Calculated properties

When BTe (#164) is calculated with DFT (LDA) (remark: without LO-TO splitting), the highest phonon wavenumber at q = 0 (without LO–TO splitting) is 1012 1/cm. When Pb4SSe2Te (#65) is calculated with DFT (LDA) (remark: without LO-TO splitting), the highest phonon wavenumber at q = 0 (without LO–TO splitting) is 172 1/cm. When Cl (#69) (at p = 2 GPa) is calculated with vdW-DF3-opt2 (remark: without LO-TO splitting), the highest phonon wavenumber at q = 0 (without LO–TO splitting) is 463 1/cm. As measured, Cl (Cmce) at ambient pressure has a highest zone-centre phonon of 539 cm⁻¹ (Raman spectroscopy). We ran rVV10 on Sn2Ge2SSe3 (#6) ((001) plane strained biaxially by +2%) (remark: without LO-TO splitting) and found that its highest phonon wavenumber at q = 0 (without LO–TO splitting) is 237 1/cm.